Simulation summary

With GGA-PBEsol, we obtain for TiWMoCo5 (Amm2) a bulk modulus of 258 GPa.
Calculations on tungsten mononitride (P63mc) with r²SCAN yield a bulk modulus of 321 GPa. Experiment gives WN (P-6m2) a bulk modulus of 342 GPa (powder, hydrostatic volume compression).
Calculations on RbGeBi (P63mc) with GGA-PBEsol yield a bulk modulus of 25 GPa.
With PET-OMat-S (machine-learned potential), we obtain for MgMn6Se5Te2 (R3m) a bulk modulus of 42 GPa.
With PET-OMAD-S (machine-learned potential), we obtain for Cu7Pb (Fm-3m) a bulk modulus of 130 GPa.
Calculations on KPb3 (R-3m) with WC yield a bulk modulus of 23 GPa.
Calculations on Pd2Ag (I4/mmm) with GGA-PBEsol yield a bulk modulus of 172 GPa.
Calculations on ReAl (Pm-3m) with GGA-PBEsol yield a bulk modulus of 236 GPa.